Computed values

TmNi2RuBe2 in Cmmm | r²SCAN | atomic volume: 12.5 Å3/atom
Hf2Si in I4/mcm | r²SCAN | atomic volume: 18.5 Å3/atom
NiWP in P-62m | r²SCAN | atomic volume: 12.2 Å3/atom
Zn7Be5P8 in P-4m2 | r²SCAN | atomic volume: 16.1 Å3/atom
AlB2-type HfB2 in P6/mmm | r²SCAN | atomic volume: 9.9 Å3/atom; vs observed: volume = 9.90 Å³/atom (diffraction)
Al3Ir in P6_3/mmc | r²SCAN | atomic volume: 15.3 Å3/atom
rock-salt InAs in Fm-3m | r²SCAN | atomic volume: 23.0 Å3/atom; vs observed: InAs (F-43m): volume = 27.79 Å³/atom (diffraction)
hafnium(IV) oxide in P4_2/nmc | r²SCAN | atomic volume: 11.1 Å3/atom; vs observed: HfO2 (P21/c): volume = 11.53 Å³/atom (diffraction)
Re2Ti5B6 in Cmmm | r²SCAN | atomic volume: 10.6 Å3/atom
monteponite (cadmium monoxide) | r2SCAN+rVV10 | atomic volume: 12.9 Å3/atom; vs observed: volume = 12.95 Å³/atom (diffraction)
Ga5Tl3O12 in Cm | r2SCAN+rVV10 | atomic volume: 12.6 Å3/atom
NH4NaLi2Lu3Be2F17 in R3 | r²SCAN | atomic volume: 10.9 Å3/atom
Hf6MgB8C3 in P-3m1 | r2SCAN+rVV10 | atomic volume: 10.7 Å3/atom
InAuTa6 in P4/mmm | r²SCAN | atomic volume: 18.2 Å3/atom
AlCo4Fe5 in P4mm | r²SCAN | atomic volume: 11.6 Å3/atom
Ca4Bi2O9 in R32 | r²SCAN | atomic volume: 15.0 Å3/atom